Computed values

ordered SnS₀.₅Se₀.₅ in No. 38 | r2SCAN+rVV10 | volume per atom: 25.2 Å³ per atom
K₄PbI₆ in No. 55, +3% uniaxial strain along [001] | DFT (PBEsol) | volume per atom: 41.2 Å³ per atom
Mg₂CdZnO₄ in No. 99 | DFT (PBE) | volume per atom: 11.0 Å³ per atom
Zn₂NiO₃ in No. 164, -1% biaxial strain in the (0001) plane | rigid-ion Morse (force field) | volume per atom: 9.0 Å³ per atom
CrOsO₆ in No. 127, +1% biaxial strain in the (001) plane | PET-OMat-S (machine-learned potential) | volume per atom: 13.1 Å³ per atom
YPtIn in P-62m | PET-OMat-S (machine-learned potential) | volume per atom: 22.0 Å³ per atom
ordered InP₀.₈As₀.₂ in No. 119, +1.5% biaxial strain in the (001) plane | DFT (r2SCAN) | volume per atom: 26.6 Å³ per atom
BiSbTe₃ in No. 5 | WC | volume per atom: 32.0 Å³ per atom
NbMoN₂ in No. 164, -2% uniaxial strain along [0001] | DFT-LDA | volume per atom: 10.0 Å³ per atom
PdCo₃Si₄ in No. 146 | DFT (PBE) | volume per atom: 11.7 Å³ per atom
ordered Cd₀.₅Zn₀.₅Se in No. 160 | PET-OMAD-S (machine-learned potential) | volume per atom: 25.2 Å³ per atom
Mn2CoNi in P4/mmm | DFT (PBEsol) | volume per atom: 11.5 Å³ per atom
ordered Sc₀.₈In₀.₂N in No. 87, -2.4% biaxial strain in the (100) plane | PET-OMat-S+D3(BJ) (machine-learned potential) | volume per atom: 11.1 Å³ per atom
In₂Al₃SbAs₄ in No. 8 | PBE+D3(BJ) | volume per atom: 26.1 Å³ per atom
ZrMoS₄ in No. 187 | PBE+D3(BJ) | volume per atom: 19.3 Å³ per atom
Ca3WO6 in R-3, -2% biaxial strain in the (0001) plane | DFT (r2SCAN) | volume per atom: 13.7 Å³ per atom [measured: unstrained Ca3WO6 (P21/c): volume = 12.91 Å³/atom (diffraction)]
M'-YTaO4 in P2/c, at 15 GPa | DFT (PBE) | volume per atom: 11.5 Å³ per atom [measured: YTaO4 (P2/c) at ambient pressure: volume = 12.21 Å³/atom (diffraction)]
LuTaO₄ in No. 36, at 10 GPa | DFT (r2SCAN) | volume per atom: 12.1 Å³ per atom [measured: LuTaO4 (P2/c) at ambient pressure: volume = 11.92 Å³/atom (diffraction)]
ordered SbTe₀.₅Se₀.₅ in No. 156 | SevenNet-0+D3(BJ) (machine-learned potential) | volume per atom: 29.3 Å³ per atom
RuNiPt₂ in No. 123 | DFT (PBE) | volume per atom: 14.3 Å³ per atom
HfZrSnS₆ in No. 156, +0.75% biaxial strain in the (0001) plane | PET-OMat-S+D3(BJ) (machine-learned potential) | volume per atom: 22.2 Å³ per atom
ordered NiGe₀.₅Si₀.₅ in No. 4 | DFT (PBE) | volume per atom: 12.4 Å³ per atom
NaBiSeTe in R3m | DFT (PBE) | volume per atom: 30.6 Å³ per atom
tetragonal HfO₂ | PBEsol+SOC | volume per atom: 10.9 Å³ per atom [measured: HfO2 (P21/c): volume = 11.53 Å³/atom (diffraction)]
WAl₅ in No. 182 | DFT (r2SCAN) | volume per atom: 15.1 Å³ per atom
Na₆CSe in No. 47 | PET-OMAD-S (machine-learned potential) | volume per atom: 28.2 Å³ per atom
H4NF in P63mc | r2SCAN+D4 | volume per atom: 10.1 Å³ per atom [measured: volume = 10.17 Å³/atom (diffraction)]
ordered Ge₀.₂₅Si₀.₇₅ in No. 44, +0.5% biaxial strain in the (010) plane | DFT (PBEsol) | volume per atom: 20.9 Å³ per atom
δ-TaN in Fm-3m | DFT (PBE) | volume per atom: 10.8 Å³ per atom [measured: TaN (P6/mmm): volume = 11.31 Å³/atom (diffraction)]
HgCdSe2 in P3m1 | PBE+D3 | volume per atom: 28.5 Å³ per atom
ReTe₂ in No. 164 | rVV10 | volume per atom: 26.7 Å³ per atom
GeSi2O6 in C222 | DFT (PBE) | volume per atom: 14.8 Å³ per atom